Simulation summary

As measured, PbSe (cubic, Fm-3m) has a band gap of 0.28 eV. We ran rev-vdW-DF2 on orthorhombic lead selenide (PbSe) (Cmcm) and found that its computed E_g is 0.72 eV.
We ran DFT (PBEsol) on monoclinic MgCd3S4 (Pm) and found that its computed E_g is 1.52 eV.
When CuSe (F-43m) is calculated with PBEsol+D3(BJ), the computed E_g is 0.00 eV.
When trigonal Si2GeSn (P3m1) (biaxially strained by -2% in the (0001) plane) is calculated with DFT (PBE), the computed E_g is 0.00 eV.
When trigonal MgHgZn2S4 (P3m1) (P3m1 ordering, 10% unlike pairs) is calculated with mBJ, the computed E_g is 1.46 eV.
We ran DFT (PBEsol) on Tl3AsS3 (R3m) (-2% biaxial strain in the (11-20) plane) and found that its computed E_g is 0.78 eV.
We ran HSE06@PBE on trigonal GaAlN2 (P3m1) (+2% axial strain along [0001] at fixed cross-section) and found that its computed E_g is 3.85 eV.
We ran DFT (r2SCAN) on tetragonal Hf2ZrO6 (I4/mmm) (at 4 GPa) and found that its computed E_g is 4.10 eV.
Measurements on InSe (R3m) find a band gap of 1.25 eV (γ, single crystal, 298 K, PL peak energy, exfoliated multilayer flake about 20 nm thick, photoluminescence). When γ-indium monoselenide is calculated with DFT (PBE), the computed E_g is 0.27 eV.
Experimentally, WSSe (P3m1) has an optical gap of 1.84 eV (film, 1 layer, photoluminescence band centre). We ran GLLB-SC on trigonal WSSe (P-3m1) (biaxially strained by -1.5% in the (0001) plane) and found that its computed E_g is 1.17 eV.
Measurements on unstrained AgCl (Fm-3m) find a band gap of 3.25 eV. We ran DFT (PBE) on rocksalt silver chloride (Fm-3m) (shear strain of +2.25% between the [110] and [001] directions) and found that its computed E_g is 0.90 eV.
We ran GW (G₀W₀@PBE) on orthorhombic YScInN3 (Imm2) and found that its computed E_g is 2.02 eV.
When rhombohedral TiGe (R-3m) is calculated with DFT (r2SCAN), the computed E_g is 0.00 eV.
We ran optB86b-vdW on InAlS3 (R3c) (+2% biaxial strain in the (0001) plane, other dimensions held) and found that its computed E_g is 1.34 eV.
We ran GLLB-SC on Zn3S2Se (Cm) (-0.8% uniaxial strain along [100]) and found that its computed E_g is 3.02 eV.
When Sr2AlBiO6 (Fm-3m) (at 6 GPa) is calculated with revPBE, the computed E_g is 0.80 eV.
When trigonal Ge7Si (P3m1) (biaxially strained by -0.5% in the (0001) plane) is calculated with DFT (PBEsol), the computed E_g is 0.00 eV.
When monoclinic BaSrP4O12 (P2/m) is calculated with HSE06@PBE, the computed E_g is 7.03 eV.
When monoclinic RuNiGe2 (P21) is calculated with DFT-LDA, the computed E_g is 0.00 eV.
In experiments on ScYO3 (amorphous), the band gap is 6.0 eV (film). When trigonal ScYO3 (P3m1) is calculated with BLYP, the computed E_g is 3.55 eV.
In experiments on BaTiO3 (P4mm), the band gap is 3.3 eV (n-type). We ran HSEsol on rhombohedral BTO (R3m) and found that its computed E_g is 3.71 eV.
When trigonal YScGaN3 (P3m1) is calculated with hybrid DFT (HSE06), the computed E_g is 1.83 eV.
We ran revTPSS on LiAgClBr (P4/mmm) and found that its computed E_g is 1.19 eV.
We ran DFT-LDA on PtPdGe2 (P21/m) (-1.5% uniaxial strain along [010]) and found that its computed E_g is 0.00 eV.